Computed values

Task: estimate the PBE+U result for Hf3SrBa2O9 (P4/mmm).
Answer: calculated Eg (direct) 3.886 eV

Task: estimate the PBEsol result for Co2Fe3 (Fmmm) (ε_biax = -1% in the (100) plane).
Answer: maximum first-shell Fe–neighbour separation r_max 2.431 Å and out-of-plane strain normal to (100) 1.323 %

Task: estimate the r²SCAN+D3(BJ)-ATM result for AlGa2N3 (P3m1) (-1.2% axial strain in the [11-20] direction).
Answer: calculated Eg (direct) 3.058 eV
As measured, AlGa2N3 (alloy, P63mc) has a band gap of 4.09 eV (film, photoluminescence peak).

Task: estimate the PBEsol result for FeCo3Ni3Ge (P4mm).
Answer: a-axis lattice constant 3.515 Å, lattice parameter c 6.952 Å, ρ 9.305 g/cm^3 and mean distance to the closest neighbouring atom 2.449 Å

Q: What does PBE+U give for EuLa3Pt5As8 (Amm2)?
A: The total magnetic moment per atom is 0.41 μB per atom.

Q: What does SevenNet-l3i5 (machine-learned potential) give for SbGa2AlN4 (P-42m)?
A: The volume per atom is 13.0 Å³/atom.

Q: What does WC give for FeSi-type ruthenium monosilicide?
A: The volume per atom is 13.0 Å³/atom.

Q: What does PBEsol give for TiSi2O6 (C222) (ε_biax = -0.75% in the (100) plane)?
A: The calculated band gap is 4.28 eV.

Task: estimate the PBE result for SnTiS4 (I-4m2) (at a pressure of 1.5 GPa).
Answer: a-axis lattice constant 4.906 Å, lattice parameter c 11.90 Å, ρ 3.419 g/cm^3, mean distance to the closest neighbouring atom 2.434 Å, shortest S nearest-neighbour distance 2.364 Å and maximum first-shell S–neighbour separation r_max 2.528 Å

Task: estimate the PBE result for B2 zirconium cobalt.
Answer: volume per atom 16.3 Å³/atom
Experiment gives it a volume of 16.29 Å³/atom (diffraction).

Task: estimate the PBE result for Ni2CoPt3Fe2 (Pmm2).
Answer: density of states within about 0.2 eV of the Fermi energy 0.662 states/eV per atom, DOS spin polarization near EF -41.13 % and max. atomic spin moment ms 3.057 Bohr magnetons

Q: What does GW (G0W0 from PBE) give for antifluorite K2O (Fm-3m)?
A: The calculated Eg (direct) is 3.784 eV.